Computed values

Within BEEF-vdW, AgZnAsS4 (space group I-4) is found to have a calculated direct gap Eg,dir of 1.611 eV.
Within B1WC, half-Heusler TiPtGe (space group F-43m) is found to have a calculated direct gap Eg,dir of 2.706 eV.
Within HSE06 hybrid DFT, Nb2FePtSn2 (space group I-42d, tetragonal) (under biaxial strain of +3% in the (100) plane, other dimensions fixed) is found to have a calculated direct gap Eg,dir of 1.252 eV, an E_strain of 40.00 meV atom⁻¹ and an avg. in-plane stress (+ = tension) of 10.70 GPa.
ZnTiN2 (space group I-42d, tetragonal) was studied in DD-r2SCANH, where its calculated direct gap Eg,dir equals 3.814 eV.
Within HSE06 hybrid DFT, In2Al2PAs3 (space group P3m1) (+1.2% biaxial strain in the (10-10) plane) is found to have a calculated direct gap Eg,dir of 1.331 eV, an E_strain of 3.079 meV atom⁻¹ and an avg. in-plane stress (+ = tension) of 1.630 GPa.
Within HSE06 hybrid DFT, AgCuSc2Se4 (space group I-42m, tetragonal) (+1.5% [001] uniaxial strain, lateral dimensions fixed) is found to have a calculated direct gap Eg,dir of 2.355 eV.
Ga4Al2P3As3 (space group P-4m2, tetragonal) (under uniaxial strain of +3% in the [100] direction) was studied in DD-RSH-CAM, where its calculated direct gap Eg,dir equals 1.839 eV.
When unstrained Se (P3221) is measured, the smallest direct gap is 1.95 eV (at an unstated temperature). Within LDA (VWN), t-Se (+1.12% [0001]/[1-100] shear strain) is found to have a calculated direct gap Eg,dir of 0.901 eV.
ZrSn2S2Se4 (space group P3m1, trigonal) (under uniaxial strain of -1.2% in the [0001] direction) was studied in HSE06+D3(BJ), where its calculated direct gap Eg,dir equals 1.535 eV, its E_strain equals 0.466 meV atom⁻¹ and its uniaxial stress (tension positive) equals -0.550 GPa.
Within r2SCANh, In4P3As (space group P-43m, cubic) is found to have a calculated direct gap Eg,dir of 1.250 eV.
Within HSE06 hybrid DFT, SrV2O6 (space group C2/m, monoclinic) is found to have a calculated direct gap Eg,dir of 4.151 eV.
As measured, unstrained AlP (phase not stated) has a smallest direct gap of 3.62 eV (77 K). AlP (space group P42/mnm, tetragonal) (under biaxial strain of +1.5% in the (100) plane) was studied in RS-DDH, where its calculated direct gap Eg,dir equals 2.353 eV.
Measurements on unstrained CuAlTe2 (I-42d) find a band gap of 2.06 eV. Within HSE06 hybrid DFT, CuAlTe2 (space group I-42d, tetragonal) (under biaxial strain of +3% in the (100) plane) is found to have a calculated direct gap Eg,dir of 1.992 eV, an E_strain of 10.56 meV atom⁻¹ and an avg. in-plane stress (+ = tension) of 1.978 GPa.
Within HSE06 hybrid DFT, In2AlGaNAs3 (space group Cm) is found to have a calculated direct gap Eg,dir of 0.626 eV.
Within r2SCAN meta-GGA, MgCd4S5 (space group R3m, rhombohedral) (under biaxial strain of -2.4% in the (11-20) plane) is found to have a calculated direct gap Eg,dir of 1.780 eV.
Within HLE17, SrLu2S2H4 (space group I4/mmm, tetragonal) (under uniaxial strain of -0.5% in the [100] direction) is found to have a calculated direct gap Eg,dir of 2.949 eV.